According to HISS+SOC, a (11-20)-cut slab of AuK₂Cs₃As₂ (roughly 9 angstroms thick, using the ordered phase's crystallographic axes, outermost gold atoms replaced by copper) (remark: doubtful: this k-mesh is coarse for a metal) has a VBM depth below vacuum of 2.4 eV. According to r2SCAN, a hafnium-on-uranium substitution in Cu₄AgU (No. 216) (sublattice concentration 1/4) (remark: not the ground state; doubtful: the cells may be in different spin or electronic states, so their differences needn't come from the stated change) has an energy of substitution of -1.6 eV. According to HSE06, the (010) surface of Al6PAs5 (Cm) (12.0 Å film) has a calculated direct gap E_g,dir of 2.204 eV. According to r2SCAN, a tantalum-on-thorium substitution in ThLi₂Rb₂O₄ (No. 12) (25% Ta doping) (remark: doubtful) has a calculated widest band gap in the vicinity of the Fermi level of 3.615 eV and a calculated E_LUMO − E_HOMO of 0.082 eV. According to WC, the (11-20) facet of LiCsTeCl₆ (No. 149) (9.9 Å thick film) has a calculated bandgap of 1.3 eV. At the rVV10 level, Mn substituting for Hf in 1T-HfS2 (P-3m1) (1 in 9) shows an energy of substitution of 3.5 eV. According to HSE06, a cadmium-on-tin substitution in stannite-type SnHgCu₂S₄ (sublattice concentration 1/5) has a calculated widest band gap in the vicinity of the Fermi level of 0.764 eV and a calculated E_LUMO − E_HOMO of 0.000 eV. In experiments on undoped SnHgCu2S4 (I-42m), the band gap is 0.9 eV (powder, diffuse reflectance). At the HSE06 level, HfZr3Ti4N8 (R3m) shows an enthalpy of formation of -1.8 eV/atom. At the PET-OMAD-S (machine-learned potential) level, the (100) surface of In3Al2P4As (C2) (18.2 Å film) shows a surface energy per unit area of 1.4 J m-2. According to PET-OMAD-S (machine-learned potential), the (11-20) surface of BaAgSi (P63/mmc) (8.7 Å film) has a surface energy per unit area of 0.8 J m-2. According to HSE06, a neutral calcium-site vacancy (14-fold site) in Ca₅P₃H (No. 193) (36 atoms per supercell, pure elements as reference) (remark: doubtful: it includes the strain energy of another functional's geometry) has a defect formation enthalpy ΔH_f of 3.8 eV. At the PET-OMat-S (machine-learned potential) level, the (11-20) facet of NiCo₃Ru₂ (No. 156) (5.2 Å thick film) shows a surface energy per unit area of 2.6 J m-2. At the PBEsol level, magnesium sesquicarbide (No. 12) shows a volume of 11 Å^3/atom. According to r2SCAN, the (010) facet of double perovskite CoCa₂TeO₆ (8.4 Å thick film) has a net magnetic moment μ of 0.4 μ_B/atom. According to r2SCAN, Fe2Ir5Ni2 (C2/m) (remark: not the ground state) has a volume of 13 Å^3/atom. At the HSE06 level, a silicon-on-aluminum substitution (site 2 of 5) in Al₅Ga₃N₇P (No. 156) (sublattice concentration 1/15) shows a calculated E_LUMO − E_HOMO of 0.000 eV. At the PBEsol level, the (001) facet of CrAsSe (No. 198) (9.0 Å thick film) shows a CBM depth below vacuum of 4.7 eV. According to PET-OMAD-S (machine-learned potential), Pd₂CaSiP (No. 107) has an enthalpy of formation of -0.9 eV/atom. At the r2SCAN level, a lutetium-on-scandium substitution in Co₄ScSb₂ (No. 136) (sublattice concentration 1/4) shows an energy of substitution of -0.1 eV. According to LDA, FeMn₃C₄ (No. 25) has a net magnetic moment μ of 0.5 μ_B/atom. At the r2SCAN level, Ga₂Co₂Y (No. 139) (remark: without LO-TO splitting) shows a highest optical phonon frequency at Γ of 303 cm⁻¹. According to rigid-ion Morse (force field), zinc metastannate (No. 30) has an incompressibility of 157 GPa. At the rVV10 level, a 2D form of o-silicon diphosphide (No. 62) (3-layer) shows a CBM depth below vacuum of 4.4 eV. At the SevenNet-0 (machine-learned potential) level, the neutral lanthanum self-interstitial in La₃SeO₃ (No. 148) (28 atoms per supercell, pure elements as reference) (remark: doubtful) shows a defect formation enthalpy ΔH_f of 2.9 eV. According to r2SCAN, a beryllium-on-aluminum substitution (next to 1 N) in Al₆C₃N₂ (No. 166) (sublattice concentration 1/24) has a cell parameter a of 3.249 angstrom, a c-axis lattice parameter of 39.91 angstrom, an average nearest-neighbor distance at the doped site of 1.653 angstrom and a ΔV/V (per-atom volumes) of -1.296 %. At the PBEsol level, a gold-on-silver substitution in AgCo (No. 164) (sublattice concentration 1/18) shows a DOS within ~0.4 eV of E_F of 0.701 states/eV per atom, a spin polarization near the Fermi level of -55.78 %, a net spin magnetisation per cell of 31.11 μ_B and a highest spin magnetic moment among all atomic sites of 1.798 μ_B. According to TM, TlSe-type In₀.₅Ga₀.₅Se (No. 140) has a DOS within ~0.4 eV of E_F of 0.130 states/eV per atom. At the PBEsol+U level, scheelite-type uranium(IV) silicate shows a net magnetic moment μ of 0.3 μ_B/atom. At the r2SCAN level, dimolybdenum phosphide (No. 140) shows a cell parameter a of 5.754 angstrom, a c-axis lattice parameter of 5.065 angstrom, a calculated density of 8.829 g/cm^3, an average nearest-neighbor distance of 2.495 angstrom and a mean bond length at the P site for 10-fold coordination of 2.503 angstrom. At the r²SCAN+D3(BJ)-ATM level, a nitrogen-on-oxygen substitution (site 2 of 2) in AlVSc₂O₆ (No. 146) (4.17% N doping) shows a net spin magnetisation per cell of 7 μ_B and a highest spin magnetic moment among all atomic sites of 1.571 μ_B. At the LDA level, alpha-pentatantalum trisilicide (No. 140) shows a DOS within ~0.4 eV of E_F of 0.382 states/eV per atom. According to HSE06, As substituting for Ti in geikielite (MgTiO3) (R-3) (1 in 8) has a calculated widest band gap in the vicinity of the Fermi level of 3.036 eV, a calculated E_LUMO − E_HOMO of 1.282 eV, a net spin magnetisation per cell of 1 μ_B and a highest spin magnetic moment among all atomic sites of 0.273 μ_B. Experiment gives undoped MgTiO3 (geikielite, R-3) a band gap of 3.7 eV.